DFT results

[GGA-PBEsol] CuBS2 (I-42d), As substituting for Cu, 6.25% As: unit-cell edge length a = 4.993 Å, c = 8.954 Å, average distance from the impurity site to the 4 nearest atoms = 2.435 Å, relative variation of the volume per atom = 1.406 %
[r²SCAN] Ta4CoSi (P4/mcc): unit-cell edge length a = 6.171 Å, c = 4.971 Å, crystal density = 14.22 g/cm^3, average nearest-neighbor distance = 2.540 Å, minimum nearest-neighbour distance = 2.486 Å [expt.: a = 6.178, c = 4.984 Å (polycrystal, 300 K, powder X-ray Rietveld)]
[r²SCAN] CaZnIn (Pnma), Cd substituting for In, 1 in 8: unit-cell edge length a = 7.444 Å, b lattice parameter = 4.679 Å, c = 8.135 Å, average distance from the impurity site to the 10 nearest atoms = 3.112 Å, relative variation of the volume per atom = -0.097 %
[r²SCAN] V4Ru4Ni5 (I4/m, no. 87): unit-cell edge length a = 9.210 Å, c = 3.759 Å, crystal density = 9.389 g/cm^3, average nearest-neighbor distance = 2.447 Å, minimum nearest-neighbour distance = 2.438 Å
[r²SCAN] Sc2Pd5Al (Pbam, no. 55), Cd at the Pd position (Cd(Pd)) (next to 2 Al, 7 Pd and 4 Sc), on 1 of 20 sublattice sites: unit-cell edge length a = 5.615 Å, b lattice parameter = 11.04 Å, c = 4.133 Å, average distance from the impurity site to the 13 nearest atoms = 2.917 Å, relative variation of the volume per atom = 1.614 %
[r²SCAN] Y3Sc4InN8 (P-4m2, no. 115), P at the N position (P(N)) (site 2 of 4), on 1 of 16 sublattice sites: unit-cell edge length a = 4.755 Å, c = 9.426 Å, average distance from the impurity site to the 6 nearest atoms = 2.498 Å, relative variation of the volume per atom = 3.850 %
[r²SCAN] Ga4Al2P3Sb3 (Pm), Zn substituting for Ga (next to 1 P and 3 Sb), 1 in 8: unit-cell edge length a = 7.110 Å, b lattice parameter = 4.043 Å, c = 10.16 Å, average distance from the impurity site to the 4 nearest atoms = 2.514 Å, relative variation of the volume per atom = -0.793 %
[GGA-PBEsol] BaMgAgGa (R3m, no. 160): unit-cell edge length a = 4.699 Å, c = 17.17 Å, crystal density = 5.146 g/cm^3, average nearest-neighbor distance = 2.877 Å, minimum nearest-neighbour distance = 2.735 Å
[r²SCAN] ScRhGaAl4 (P4/mmm, no. 123), In at the Al position (In(Al)), on 1 of 16 sublattice sites: unit-cell edge length a = 4.208 Å, c = 6.724 Å, average distance from the impurity site to the 11 nearest atoms = 2.890 Å, relative variation of the volume per atom = 1.570 %
[r²SCAN] Sc2Te (I4/mmm, no. 139): unit-cell edge length a = 4.108 Å, c = 16.11 Å, crystal density = 5.316 g/cm^3, average nearest-neighbor distance = 2.924 Å, mean separation ⟨d⟩ between tellurium and its 9 closest neighbors = 2.996 Å
[r2SCAN+D3(BJ)] Mo3VS4Te4 (Pm, no. 6): unit-cell edge length a = 5.816 Å, b lattice parameter = 3.350 Å, c = 13.15 Å
[r²SCAN] K2TeSe3 (P21/c, no. 14): unit-cell edge length a = 10.26 Å, b lattice parameter = 6.644 Å, c = 13.24 Å, interaxial angle β in the conventional cell = 105.1 degrees
[HSE] InGa7P6As2 (Cm, no. 8), Al at the Ga position (Al(Ga)) (site 4 of 7), 7.14% Al-doped: unit-cell edge length a = 25.83 Å, b lattice parameter = 3.939 Å, c = 6.831 Å, average distance from the impurity site to the 4 nearest atoms = 2.390 Å, relative variation of the volume per atom = -0.061 %
[GGA-PBEsol] Mn2Co5Ni (Cmmm, no. 65): unit-cell edge length a = 6.854 Å, b lattice parameter = 6.919 Å, c = 3.453 Å
[r²SCAN] PtNi12Sb3 (P4/mmm, no. 123), Zn at the Ni position (Zn(Ni)) (site 5 of 5), 8.33% Zn-doped: unit-cell edge length a = 3.686 Å, c = 14.89 Å, average distance from the impurity site to the 12 nearest atoms = 2.666 Å, relative variation of the volume per atom = 2.381 %
[r²SCAN] RbKAuP (Amm2, no. 38): unit-cell edge length a = 6.324 Å, b lattice parameter = 10.05 Å, c = 7.488 Å
[r²SCAN] ScCu4Al (F-43m, no. 216), Ge at the Al position (Ge(Al)), on 1 of 4 sublattice sites: unit-cell edge length a = 6.893 Å, average distance from the impurity site to the 16 nearest atoms = 2.910 Å, relative variation of the volume per atom = 0.022 %
[r²SCAN] Hf5Co2Au (I4/mcm, no. 140): unit-cell edge length a = 7.175 Å, c = 11.37 Å
[r²SCAN] Zr3PtNiAuZn3 (P3, no. 143), Hf at the Zr position (Hf(Zr)), on 1 of 9 sublattice sites: unit-cell edge length a = 7.128 Å, c = 3.460 Å, average distance from the impurity site to the 11 nearest atoms = 2.903 Å, relative variation of the volume per atom = -0.264 %
[r²SCAN] Hf3Zr3FeBi2 (P31m, no. 157), Na at the Zr position (Na(Zr)), on 1 of 9 sublattice sites: unit-cell edge length a = 7.795 Å, c = 3.748 Å, average distance from the impurity site to the 13 nearest atoms = 3.336 Å, relative variation of the volume per atom = 1.575 %
[r²SCAN] Sc2Al (P63/mmc, no. 194), Zn at the Al position (Zn(Al)), on 1 of 12 sublattice sites: unit-cell edge length a = 4.883 Å, c = 6.175 Å, average distance from the impurity site to the 11 nearest atoms = 3.081 Å, relative variation of the volume per atom = -0.232 %
[r²SCAN] Hf9Zr13Ta2N24 (P31m, no. 157), near configuration: unit-cell edge length a = 5.455 Å, c = 21.88 Å, shortest Ta–Ta distance = 3.150 Å
[r2SCAN+rVV10] ReI3 (P21/m): unit-cell edge length a = 8.829 Å, b lattice parameter = 11.37 Å, c = 9.309 Å, interaxial angle β in the conventional cell = 109.7 degrees [expt.: a = 9.234, b = 11.309, c = 8.799 Å (single crystal, single-crystal X-ray diffraction, on the paper's own axes)]
[GGA-PBEsol] ZrNbMn4 (F-43m, no. 216): unit-cell edge length a = 6.837 Å